Simulation summary

## Ba2SrTi3O9 (Amm2), (001) plane strained biaxially by -1.2%
PBEsol results
volume: 12 Å³ per atom

## hexagonal GeSb4Te7 (P-3m1)
rev-vdW-DF2 results
volume: 32 Å³ per atom

## cubic SrF2 (Fm-3m)
MACE-MPA-0 (machine-learned potential) results
volume: 17 Å³ per atom
experiment: volume 15.54 Å³/atom (diffraction)

## Ruddlesden-Popper Ba3Zr2S7 (I4/mmm)
SevenNet-0 (machine-learned potential) results
volume: 27 Å³ per atom
experiment: volume 26.55 Å³/atom (295 K, diffraction)

## AlScFe2O6 (R3)
PBEsol results
volume: 10 Å³ per atom

## Li2HfWO6 (R3)
PET-OMat-S (machine-learned potential) results
volume: 11 Å³ per atom

## Nb2Se5 (I4/mmm), at 1 GPa
SevenNet-0 (machine-learned potential) results
volume: 40 Å³ per atom

## Cs2SnI6 double perovskite, +1% [001] uniaxial strain
PET-OMAD-S+D3(BJ) (machine-learned potential) results
volume: 39 Å³ per atom
experiment: unstrained Cs2SnI6 (Fm-3m): volume 43.67 Å³/atom (293 K, diffraction)

## MgCd2 (Fd-3m)
PET-OMAD-S (machine-learned potential) results
volume: 22 Å³ per atom

## A15 Nb3Ir
PET-OMAD-S (machine-learned potential) results
volume: 17 Å³ per atom
experiment: volume 16.92 Å³/atom (diffraction)

## HfNb3N4 (R-3m)
PBEsol results
volume: 11 Å³ per atom

## Hg2Zn3SeTe4 (Imm2)
LDA results
volume: 28 Å³ per atom